Within r2SCAN meta-GGA, Al1 Ni1 Ta4 (#124) is found to have a closest Al–Al contact distance of 2.48 Å, a closest Ni–Ni contact distance of 2.48 Å and a nearest-neighbour Ta–Ni distance of 2.59 Å.
Within r2SCAN meta-GGA, ZrAu4 (Pnma) is found to have a G of 43.1 GPa, an elastic modulus (E) of 119 GPa, a Poisson's ratio ν of 0.37, a calculated density of 16.2 g/cm^3, a hydrostatic bulk modulus of 156 GPa and a universal anisotropic index of 0.71.
Within r2SCAN meta-GGA, Ag1 Bi1 F2 S1 (#63) is found to have an a-axis electron effective mass of 0.39 mₑ, an electron effective mass along c of 0.69 mₑ and an electron mass parallel to the b-axis of 0.80 mₑ.
Within r2SCAN meta-GGA, cubic SrTiO3 is found to have a conduction-band effective mass of 0.69 mₑ. When it is measured, the electron mass is 1.5 mₑ (a cyclotron mass, at a low temperature, by quantum oscillations, on electron-doped single crystals).